[HSE06] Ir3 Si2 (P3̄m1), -1% (0001) biaxial strain: computed bandgap = 0.0 eV
[HSE06] Hf3Ge2 (P4/mbm), +4.5% shear strain between [001] and [110]: computed bandgap = 0.0 eV; vs measured: unstrained Hf3Ge2 (P4/mbm): band gap = 0 eV (metallic, no gap)
[LDA] Ca3 O1 Zn1 (Pm3̄m), +2% (110) biaxial strain: computed bandgap = 0.0 eV
[WC] ordered Mg₀.₅Zn₀.₅Pt₃ (Fm3̄m): computed bandgap = 0.0 eV
[TASK] C2H2Cl4 (P21/c): computed bandgap = 6.2 eV
[HSE06] chalcopyrite ZnSiAs₂, -3.6% biaxial strain in (110), no Poisson relaxation: computed bandgap = 1.4 eV; vs measured: unstrained ZnSiAs2 (I-42d): band gap = 1.7 eV
[HSE06] Fe2CoNi2Ir7 (Cmm2): computed bandgap = 0.0 eV
[r²SCAN] ordered Mg₀.₂₅Hg₀.₇₅Se₀.₇₅Te₀.₂₅ (P3m1), +3% biaxial strain in (112̄0), no Poisson relaxation: computed bandgap = 0.0 eV
[r²SCAN] Br1 Ca4 Cl1 H6 (C2/m), ε_[010] = -1.5%, uniaxial: computed bandgap = 2.1 eV
[HSE06] Ba1 Bi2 (P2₁/m): computed bandgap = 0.0 eV
[rev-vdW-DF2] Cl6 Pd1 S2 (P1̄): computed bandgap = 1.4 eV
[r²SCAN] ordered IrRhZnAl₀.₇₅In₀.₂₅ (P4̄2m): computed bandgap = 0.0 eV
[HSE03] Hf1 S6 Se2 Sn3 (P3m1), +3% biaxial strain in (101̄0), no Poisson relaxation: computed bandgap = 1.0 eV
[r2SCANh] S4 Sb1 Sr1 (P1̄), +1.5% (001) biaxial strain: computed bandgap = 1.8 eV
[optB88-vdW] C₇H₅Br₂NO₂ (P1̄): computed bandgap = 2.7 eV
[GLLB-SC] Al1 O4 W1 (C2/m): computed bandgap = 2.0 eV
[rVV10] Ga1 Ge1 Rh2 Y1 (P4/nmm): computed bandgap = 0.0 eV
[PBEsol+DMFT] VSn2PtSe8 (P3m1), +1.6% uniaxial strain along [0001]: computed bandgap = 0.0 eV
[TM] Ge1 Hf1 O6 Sn2 (R3): computed bandgap = 2.0 eV
[HSE06] Hf3Mo2C3N2 (I4/mmm): computed bandgap = 0.0 eV
[AM05] Cs2 F6 Li1 Rh1 (P3̄m1): computed bandgap = 2.2 eV
[HSE06@PBE] Cd6 S2 Se3 Te1 (Pm), ε_[001] = +1.6%, uniaxial: computed bandgap = 1.0 eV
[MS2] D019 WIr₃ (P6₃/mmc): computed bandgap = 0.0 eV
[HSE06] Co5 Zr1 (F4̄3m), ε_[111] = -1.2%, uniaxial: computed bandgap = 0.0 eV
[HSE06] Mg1 O3 Zn2 (P3m1): computed bandgap = 2.8 eV; vs measured: Mg1 O3 Zn2 (alloy, P63mc): band gap = 3.99 eV (film, optical transmission)
[r²SCAN] O8 V3 W1 (Cmmm), +2% biaxial strain in (001), no Poisson relaxation: computed bandgap = 0.0 eV
[r2SCAN0] tetragonal CaTiO₃ perovskite: computed bandgap = 4.9 eV; vs measured: CaTiO3 (Pnma): band gap = 3.4 eV (n-type)
[PBEsol+DMFT] Co1 Y1 (Cmcm): computed bandgap = 0.0 eV
[GGA-PBEsol] ZnSnBi2 (I-42d): computed bandgap = 0.0 eV
[r2SCAN0] Ag5 Cl1 Se2 (C2/m), +2.4% (001) biaxial strain: computed bandgap = 2.3 eV
[HSE06+D3(BJ)] C17H15NO4 (P1), +2% biaxial strain in the (001) plane: computed bandgap = 3.4 eV
[HSE06] Ca1 O4 Sn1 Zn2 (Pmm2): computed bandgap = 2.3 eV